DFT results

GFN1-xTB (tight binding) gives a neutral oxygen monovacancy (V(O)) (site 1 of 3) in orthorhombic titania (C2221) (36-atom supercell) (remark: doubtful) a calculated max. energy gap near E_F of 1.605 eV. Experimentally, undoped TiO2 (anatase, I41/amd) has a band gap of 3.3 eV (approximate value).
HSEsol gives rhombohedral SnSb2Te4 (R-3m) a calculated max. energy gap near E_F of 0.419 eV and a calculated HOMO-LUMO gap of 0.419 eV.
LDA predicts that a neutral selenium antisite on the sulfur site (Se(S)) (site 5 of 5) in triclinic W4S5Se3 (P1) (24-atom supercell) has a calculated max. energy gap near E_F of 0.758 eV and a calculated HOMO-LUMO gap of 0.758 eV.
PBE predicts that a neutral O vacancy (site 2 of 4) in ScNbO4 (Pmc21) (24-atom cell) has a calculated max. energy gap near E_F of 2.778 eV and a calculated HOMO-LUMO gap of 0.249 eV. In experiments on undoped ScNbO4 (monoclinic wolframite-type, P2/c), the band gap is 4.8 eV (powder, UV-vis diffuse reflectance).
PBEsol gives a neutral zinc antisite on the cadmium site (Zn(Cd)) in tetragonal ZnCdS2 (P-4m2) (32-atom supercell) a calculated max. energy gap near E_F of 1.323 eV and a calculated HOMO-LUMO gap of 1.323 eV.
r2SCAN predicts that rhombohedral Cu7AgO4 (R-3m) has a calculated max. energy gap near E_F of 0.641 eV and a calculated HOMO-LUMO gap of 0.641 eV.
HSE06@PBE gives a neutral Br vacancy (next to 1 Sb) in Cs3BiSbBr9 (P3m1) (28-atom cell) (remark: doubtful) a calculated max. energy gap near E_F of 1.270 eV.
HSE06@PBE predicts that a neutral N interstitial in Ge3Si3N8 (R3) (28-atom cell) (remark: doubtful) has a calculated max. energy gap near E_F of 1.969 eV.
PBE+D3 gives Ga2S2Te (I41md) a calculated max. energy gap near E_F of 2.170 eV and a calculated HOMO-LUMO gap of 2.170 eV.
PBE0 gives rhombohedral cadmium hafnate (R3c) a calculated max. energy gap near E_F of 4.820 eV and a calculated HOMO-LUMO gap of 4.820 eV.
HSE06 predicts that Mo2SeTe3 (P3m1) (under -2.25% of biaxial strain in the (0001) plane) has a calculated max. energy gap near E_F of 0.899 eV and a calculated HOMO-LUMO gap of 0.899 eV.
PBE predicts that In2GeSiO7 (Cm) has a calculated max. energy gap near E_F of 2.469 eV and a calculated HOMO-LUMO gap of 2.469 eV.
HSE06@PBE predicts that a neutral aluminum antisite on the gallium site (Al(Ga)) (site 1 of 3) in trigonal Al2Ga3InN6 (P3m1) (36-atom supercell) has a calculated max. energy gap near E_F of 2.149 eV and a calculated HOMO-LUMO gap of 2.149 eV.
LDA gives arsenic at the sulfur position (As(S)) (site 2 of 3) in trigonal W2S3Se (P3m1) (site fraction 1/12) a calculated max. energy gap near E_F of 0.511 eV and a calculated HOMO-LUMO gap of 0.000 eV.
HSE06@PBE predicts that a neutral gallium antisite on the aluminum site (Ga(Al)) (site 1 of 5) in monoclinic Al5GaPAs5 (Pm) (24-atom supercell) has a calculated max. energy gap near E_F of 2.005 eV and a calculated HOMO-LUMO gap of 2.005 eV.
PW91 gives a neutral tantalum monovacancy (V(Ta)) in orthorhombic NbTaO5 (Pmc21) (28-atom supercell) a calculated max. energy gap near E_F of 1.724 eV and a calculated HOMO-LUMO gap of 0.000 eV.
HSE06@PBE predicts that alpha-cadmium indium selenide has a calculated max. energy gap near E_F of 1.652 eV and a calculated HOMO-LUMO gap of 1.652 eV. As measured, CdIn2Se4 (P-42m) has a band gap of 1.55 eV (photocurrent spectral response in a photoelectrochemical cell).
B3LYP predicts that a neutral oxygen monovacancy (V(O)) (site 2 of 2) in orthorhombic lead metastannate (Cmcm) (30-atom supercell) has a calculated max. energy gap near E_F of 2.398 eV and a calculated HOMO-LUMO gap of 2.398 eV. Experimentally, undoped PbSnO3 (Fd-3m) has a band gap of 2.8 eV (powder, UV-vis diffuse reflectance).
HSE06 predicts that a neutral interstitial oxygen atom (O(i)) in vacancy-ordered double perovskite rubidium hexaiodoplatinate (36-atom supercell) has a calculated max. energy gap near E_F of 0.314 eV, a calculated HOMO-LUMO gap of 0.314 eV, a total spin magnetic moment of the cell of 2.001 Bohr magnetons and a largest single-site spin moment (m_max) of 1.324 Bohr magnetons. When undoped Rb2PtI6 (Fm-3m) is measured, the optical gap is 1.33 eV (powder).
LDA predicts that a neutral Cl vacancy (site 1 of 2) in Na5Cl4Br (R-3m) (30-atom cell) (remark: doubtful: the moment doesn't fit the electron count, so bands are partly filled on this k-mesh) has a calculated max. energy gap near E_F of 2.776 eV and a calculated HOMO-LUMO gap of 0.000 eV.
rev-vdW-DF2 predicts that WMoSe2Te2 (P3m1) has a calculated max. energy gap near E_F of 0.506 eV and a calculated HOMO-LUMO gap of 0.506 eV.
optB86b-vdW gives SrPbTi2O6 (Amm2) a calculated max. energy gap near E_F of 1.708 eV and a calculated HOMO-LUMO gap of 1.708 eV. In experiments on Pb0.5Sr0.5TiO3 (alloy), the optical gap is 3.55 eV (film).
HSE06+D3(BJ) predicts that Sb substituting for Se (next to 4 Mg) in MgZnSe2 (P3m1) (1 in 16) has a calculated max. energy gap near E_F of 0.952 eV, a calculated HOMO-LUMO gap of 0.000 eV, a total spin magnetic moment of the cell of 1 Bohr magnetons and a largest single-site spin moment (m_max) of 0.344 Bohr magnetons.
PBE+D3(BJ) gives rock salt zinc(II) oxide (Fm-3m) a calculated max. energy gap near E_F of 0.807 eV and a calculated HOMO-LUMO gap of 0.807 eV. As measured, ZnO (phase not stated) has a band gap of 3.2 eV (probably optical gap).
r2SCAN+rVV10 gives a neutral bismuth monovacancy (V(Bi)) in monoclinic BiSnSbTe4 (C2/m) (42-atom supercell) a calculated max. energy gap near E_F of 0.463 eV and a calculated HOMO-LUMO gap of 0.000 eV.
HSE06 gives a neutral Te vacancy (site 5 of 6) in a sheet of BiSb3Te6 (20-atom cell) a calculated max. energy gap near E_F of 0.679 eV and a calculated HOMO-LUMO gap of 0.679 eV.
HSE06@PBE gives a neutral indium antisite on the gallium site (In(Ga)) (site 4 of 4) in trigonal Ga2InN3 (P3m1) (36-atom supercell) a calculated max. energy gap near E_F of 1.573 eV and a calculated HOMO-LUMO gap of 1.573 eV.
HSE06@PBE predicts that trigonal Al4SeS3 (P3m1) has a calculated max. energy gap near E_F of 2.012 eV and a calculated HOMO-LUMO gap of 2.012 eV.
HSE06 predicts that Sc9Al9S2N16 (P31m) (far pair) has a calculated max. energy gap near E_F of 3.449 eV, a calculated HOMO-LUMO gap of 0.000 eV, a total spin magnetic moment of the cell of 2 Bohr magnetons and a largest single-site spin moment (m_max) of 0.179 Bohr magnetons.
RPBE gives aluminum at the zinc position (Al(Zn)) in orthorhombic ZnCd3S3Se (Ima2) (site fraction 1/4) a calculated max. energy gap near E_F of 1.323 eV and a calculated HOMO-LUMO gap of 0.000 eV.
PBE predicts that fluorine at the oxygen position (F(O)) (site 1 of 3) in β-gallium(III) oxide (site fraction 1/18) has a calculated max. energy gap near E_F of 1.676 eV and a calculated HOMO-LUMO gap of 0.000 eV. In the lab, undoped Ga2O3 (C2/m) shows a band gap of 4.8 eV (approximate).
PBE+D4 gives a neutral silicon monovacancy (V(Si)) (site 2 of 3) in orthorhombic strontium disilicide (Pnma) (24-atom supercell) a calculated max. energy gap near E_F of 0.322 eV and a calculated HOMO-LUMO gap of 0.021 eV. Experimentally, undoped SrSi2 (P4132) has a band gap of 0.04 eV (infrared optical conductivity).